| compound | space group | case | method | remark | result | lab value |
|---|---|---|---|---|---|---|
| Sr3Sc2O5Se | P4/mmm | on the lattice of Sr3Sc2O5Te | r²SCAN | without LO-TO splitting | highest zone-center phonon frequency 725 cm-1 | - |
| BN (boron nitride) | F-43m | +1.6% biaxial strain in the (110) plane | HSE | - | computed smallest direct gap 10.02 eV | BN (hexagonal (layered), P63/mmc): smallest direct gap 6.42 eV (film, 300 K, photocurrent excitation spectroscopy) |